First-principles data

We ran LDA+U on TiMnO3 [R3c] and found that its net spin moment is 0.00 μB/atom.

We ran HSE06 on EuC2 [C2/c] and found that its net spin moment is 2.33 μB/atom. Measurements on EuC2 (I4/mmm) find a saturation moment per atom of 2.333 μB (magnetization).